Simulation summary

Na4GeCS6 (Cm) was studied in HSE06@PBE, where its calculated electronic band gap equals 2.35 eV.
Within HSE03, SnWS3Se (P3m1) (-1% biaxial strain in the (0001) plane) is found to have a calculated electronic band gap of 0.30 eV.
Within r2SCAN, HgPbO3 (R32) (+2% biaxial strain in the (0001) plane, other dimensions held) is found to have a calculated electronic band gap of 0.00 eV.
LaPdGa2 (Cmmm) (-2% uniaxial strain along [001]) was studied in PBE+rVV10L, where its calculated electronic band gap equals 0.00 eV.
Within LDA, Mn3Co2O5 (R-3m) is found to have a calculated electronic band gap of 0.00 eV.
Experiment gives WSSe (P3m1) an optical gap of 1.89 eV (film, 1 layer, 4 K, reflectance contrast and photoluminescence). Within PBE, WSSe (P-3m1) is found to have a calculated electronic band gap of 0.74 eV.
In experiments on CoTi (Pm-3m), the band gap is 0 eV (a metal, no gap). CoTi (P-3m1) was studied in r2SCAN, where its calculated electronic band gap equals 0.00 eV.
Within PBEsol, Zr3TiO8 (I-42m) (+1% biaxial strain in the (110) plane) is found to have a calculated electronic band gap of 3.36 eV.
Within rSCAN, a two-dimensional structure of HfPtS4 is found to have a calculated electronic band gap of 1.14 eV.
In the lab, unstrained Ag2O (Pn-3m) shows a band gap of 1.35 eV (approximate). Within PBEsol, cuprite-type silver(I) oxide (+0.8% (001) biaxial strain) is found to have a calculated electronic band gap of 0.00 eV.
In the lab, In6S7 (P21/m) shows a band gap of 0.64 eV (single crystal, electrical conductivity and Hall coefficient against temperature). hexaindium heptasulfide (P2_1/m) was studied in PBEsol (remark: doubtful: the gap is so narrow that the bands may be crossed or inverted), where its calculated electronic band gap equals 0.05 eV.
HfRuN2 (P-6m2) was studied in PW91, where its calculated electronic band gap equals 0.00 eV.
When MgWO4 (wolframite, P2/c) is measured, the band gap is 4.06 eV (direct, optical absorption). MgWO4 (Cmcm) was studied in r2SCAN0, where its calculated electronic band gap equals 7.23 eV.
Experiment gives PbF2 (Fm-3m) a band gap of 5.0 eV (CaF2 type, approximate). fluorite-type lead(II) fluoride was studied in HSE06, where its calculated electronic band gap equals 5.59 eV.
Measurements on Sb2O3 (phase not stated) find a band gap of 4.2 eV. Within PBE+D3(BJ), Sb2O3 (P-421c) is found to have a calculated electronic band gap of 1.83 eV.
A sheet of Sn3GeTe4 was studied in PBE, where its calculated electronic band gap equals 0.33 eV.
Within PBE, Li2Mg2CO (R3m) is found to have a calculated electronic band gap of 0.00 eV.
Ga2B3N3P2 (Cm) (15 GPa) was studied in PBE0@PBE, where its calculated electronic band gap equals 2.36 eV.
Ba3Al2Sn2 (Immm) (+2.4% (001) biaxial strain) was studied in r2SCAN, where its calculated electronic band gap equals 0.00 eV.
A sheet of SnSe2 was studied in HSE06@PBE, where its calculated electronic band gap equals 1.40 eV.
Within PBEsol, Fe3NiO4 (Pmmm) (-1% (001) biaxial strain) is found to have a calculated electronic band gap of 0.00 eV.
Ga2InN3 (P-3m1) was studied in r2SCAN, where its calculated electronic band gap equals 0.97 eV.
Measurements on Mn2SeTe (alloy, P63mc) find a band gap of 2.7 eV (film, UV-visible optical transmission). Within r2SCAN, Mn2SeTe (P-4m2) (remark: not the ground state) is found to have a calculated electronic band gap of 0.21 eV.
Ga-jadeite (NaGaSi2O6) (under uniaxial strain of +2.25% in the [100] direction) was studied in HSE06@PBE, where its calculated electronic band gap equals 5.82 eV.